TiNi$_2$Si$_2$ (I4/mmm) | r²SCAN | E$_{form}$: -0.65 eV per atom
Rb$_2$ThTeO$_6$ (Fm$\bar{3}$m) | HSE | calculated minimum vertical gap between the valence and conduction bands: 4.85 eV | calculated electronic band gap E$_g$ with SOC included: 4.83 eV | calculated spin-orbit-corrected direct band-gap energy: 4.86 eV
NaMo$_3$S$_3$ (P6$_3$/m) | r²SCAN | Re(ε) at 633 nm: 15 | imaginary part of the dielectric constant at a wavelength of 633 nm: 4.5
Y$_5$RuAg$_4$ (P4/mmm) | r²SCAN | L*: 74 | CIELAB a*: 1 | color parameter b*: 12 | colour coordinate C* (CIELAB): 12
celestine (SrSO4) (Pnma) | r²SCAN shifted to the HSE06 gap | n (E ∥ a, λ = 589 nm): 1.68 | refractive index for 589 nm light polarised parallel to the b-axis: 1.66 | refractive index for 589 nm light polarised parallel to the c-axis: 1.66 [lab value: refractive index = 1.62 (celestite, at 589 nm, birefringent), refractive index = 1.62 (celestite, at 589 nm)]
trigonal K$_3$NaCr$_2$O$_8$ | r²SCAN | number of electrons in occupied 3p states per K atom: 6.0 | occupied K 3p band center relative to the valence band maximum: -11.06 eV | number of electrons in occupied 3d states per Cr atom: 3.9 | occupied Cr 3d band center relative to the valence band maximum: -3.31 eV | number of electrons in occupied 2p states per O atom: 4.8 | occupied O 2p band center relative to the valence band maximum: -1.69 eV
V$_6$NiPt (Pm$\bar{3}$) | r²SCAN | average QTAIM atomic volume of V: 11.2 Å³ | average QTAIM atomic volume of Ni: 16.2 Å³ | average QTAIM atomic volume of Pt: 22.0 Å³
VRhB$_3$ (Cmcm) | r²SCAN | Im ε$_{inter}$ at ħω = 0.5 eV: 47 | Im ε$_{inter}$ at ħω = 0.75 eV: 43 | Im ε$_{inter}$ at ħω = 1 eV: 40 | Im ε$_{inter}$ at ħω = 1.25 eV: 33 | Im ε$_{inter}$ at ħω = 1.5 eV: 25 | Im ε$_{inter}$ at ħω = 2 eV: 24
plutonium phosphide (Fm$\bar{3}$m) | r²SCAN | mean atoms-in-molecules (AIM) charge on Pu: 1.56 e | mean atoms-in-molecules (AIM) charge on P: -1.56 e
Sr$_4$AlRuO$_8$ (Cmmm) | r²SCAN | electron DOS effective mass: 6.0 m_e | N$_c$ at room temperature: 3.7e+20 per cm³ | energy of the next same-spin conduction band above the lowest conduction band: 0.01 eV | hole effective mass m$_p$*: 4.7 m_e | m*$_{DOS}$,h: 6.4 m_e | effective density of states in the valence band at room temperature: 4.1e+20 per cm³
Ti$_3$Co$_2$Pd (P4/mmm) | r²SCAN with spin–orbit coupling | local orbital moment on Co for spin quantisation along the c axis: 0.040 μ_B | orbital magnetic moment of cobalt with spins along the a axis: 0.039 μ_B
neodymium iridate (Fd$\bar{3}$m) | HSE (remark: 4f levels left out) | calculated energy band gap: 0.00 eV [lab value: band gap = 0.04 eV (pyrochlore, 5 K, optical conductivity)]
Zr$_5$AlSn$_2$ (I4/mcm) | r²SCAN | average QTAIM atomic volume of Zr: 18.3 Å³ | average QTAIM atomic volume of Al: 22.5 Å³ | average QTAIM atomic volume of Sn: 30.4 Å³
C14H30N2O14 (P-1) | r²SCAN with spin–orbit coupling | spin-splitting energy ΔE (VB): 0.00 meV | valence-band spin-splitting coefficient α: 0.00 eV Å | conduction-electron spin splitting: 0.00 meV | spin-splitting parameter α of the conduction band: 0.00 eV Å
PrPt$_4$In (F$\bar{4}$3m) | r²SCAN | L*: 81 | CIELAB a*: -3 | color parameter b*: 1 | colour coordinate C* (CIELAB): 3
Ca2Pt9Al16 (Immm) | r²SCAN | E$_{form}$: -1.01 eV per atom